DFT results

Compound  Symmetry  System  Method  Remark  Result  observed
MoNbS4  Pmmn  -  rVV10  -  enthalpy of formation -1.06 eV atom⁻¹  -
hexagonal ZnAl2B6  P6/mmm, No. 191  -  DFT-r2SCAN  -  calculated bandgap 0.00 eV  -
monoclinic ordered Si2.5Sn1.5C  Cm, No. 8  +2% uniaxial strain along [010]  SevenNet-0 (machine-learned potential)  -  volume per atom 20.3 Å³/atom  -
pyrite-type GeN2  -  -3% uniaxial strain along [111]  DFT-PBEsol  -  strong-absorption onset (α = 10 μm⁻¹) 3.657 eV; reflectivity R(λ = 589 nm) 22.62 %; index of refraction at 589 nm 2.814; extinction coefficient κ (λ = 589 nm) 0.000; index of refraction at 193 nm 2.834; extinction coefficient κ (λ = 193 nm) 1.919  -
rhombohedral Ir4B  R-3m, No. 166  -  PET-OMAD-S (machine-learned potential)  -  elastic constant C44 60.31 GPa; Poisson's ratio (Hill) 0.354; polycrystalline longitudinal sound velocity 4.874 km/s; isotropic aggregate V_S 2.317 km/s; Debye temperature from elastic constants 329.8 K  -
trigonal AuPbBi  P3m1, No. 156  +2% biaxial strain in the (0001) plane  rSCAN  doubtful  energy difference ΔE with respect to the unstrained lattice 2.395 meV per atom  -
Sc4Ni6SiGe  P-3m1  -  DFT-r2SCAN  -  a 4.983 angstrom; lattice parameter c 7.745 angstrom; crystallographic density D_x 6.309 g/cm3; average nearest-neighbor distance 2.526 angstrom; shortest Ge nearest-neighbour distance 2.457 angstrom; longest center-to-vertex distance in the Ge coordination polyhedron 2.457 angstrom  -
tetragonal chromium nitride  I4/mmm, No. 139  -  BEEF-vdW  -  D(E) averaged from about 0.4 eV below to about 0.4 eV above E_F 0.627 states/eV per atom; polycrystalline shear modulus in the Voigt-Reuss-Hill approximation 153.2 GPa; VRH Young's modulus 379.1 GPa; max. atomic spin moment m_s 2.421 μB; Poisson's ratio (Hill) 0.237; polycrystalline longitudinal sound velocity 8.525 km/s  CrN (Fm-3m): Young's modulus = 400 GPa (298 K), Poisson's ratio = 0.22 (film); CrN (orthorhombic antiferromagnetic, Pnma): ordered moment = 2.36 μB (for Cr, neutron diffraction)
hexagonal lanthanum oxysulfide  -  +4.5% biaxial strain in the (0001) plane, other dimensions held  DFT-r2SCAN  -  energy difference ΔE with respect to the unstrained lattice 51.81 meV per atom; average in-plane stress (tensile positive) 8.417 GPa  -
monoclinic nickel diselenide  C2/m, No. 12  +1.2% biaxial strain in the (001) plane  PET-OMAD-S (machine-learned potential)  -  volume per atom 17.4 Å³/atom  unstrained NiSe2 (Pa-3): volume = 17.65 Å³/atom (diffraction)
tetragonal CaCu6As2  P4/mmm, No. 123  +2.25% shear strain between [110] and [001]  DFT-r2SCAN  doubtful: the k-mesh, or the interpolation on it, may be too coarse  energy difference ΔE with respect to the unstrained lattice 0.100 meV per atom; shearing stress 0.247 GPa  -
orthorhombic CrFeIr2  Pmmm, No. 47  +3% biaxial strain in the (001) plane, other dimensions held  DFT-r2SCAN  doubtful  orbital part of the moment on the most strongly magnetic element 0.086 μB; energy difference ΔE with respect to the unstrained lattice 45.98 meV per atom; average in-plane stress (tensile positive) 14.85 GPa  -
monoclinic Al5Te6  C2/m, No. 12  -  MACE-MPA-0 (machine-learned potential)  -  bulk elastic modulus 38 GPa  -
tetragonal Sc3CoIn2  P4/mmm, No. 123  -  DFT-PBEsol  -  enthalpy of formation -0.46 eV atom⁻¹  -
GaB2As3  P63mc  -0.5% biaxial strain in the (0001) plane  PET-OMat-S (machine-learned potential)  -  energy difference ΔE with respect to the unstrained lattice 0.519 meV per atom; average in-plane stress (tensile positive) -0.995 GPa  -
Gd2S3-type yttria  -  -3% uniaxial strain along [010]  DFT-HSE06  -  calculated bandgap 4.28 eV  unstrained Y2O3 (cubic, Ia-3): band gap = 5.6 eV
tetragonal In2GaAlS4  I-4, No. 82  -  DFT-r2SCAN  -  calculated smallest valence-to-conduction band gap at the same k-point 2.136 eV  -
C2H5Cl  P21/c  at 2 GPa  rVV10  -  softest optical mode frequency at q = 0 (negative if unstable) 47.12 cm^-1  -
monoclinic CdCuZn2O4  P2/m, No. 10  at 8 GPa  DFT-PBEsol  -  volume per atom 10.2 Å³/atom  -
tetragonal YCu2GeP  I4mm, No. 107  -  DFT-HSE06  -  enthalpy of formation -0.63 eV atom⁻¹  -
gamma-Nb4N3  -  +1.5% uniaxial strain along [110]  DFT-PBEsol  -  volume per atom 11.7 Å³/atom  -
orthorhombic ordered Ba0.75Ca0.25O  Cmmm, No. 65  -  DFT-r2SCAN  doubtful: two programs disagree under PBEsol  enthalpy of formation -2.83 eV atom⁻¹  -
orthorhombic ordered Cd0.75Hg0.25Te  Amm2, No. 38  -  DFT-HSE06  -  volume per atom 35.3 Å³/atom  -
MnCo2Pt8  C2/m  -  MS-PBEl  doubtful: it includes the strain energy of another functional's geometry  enthalpy of formation -0.25 eV atom⁻¹  -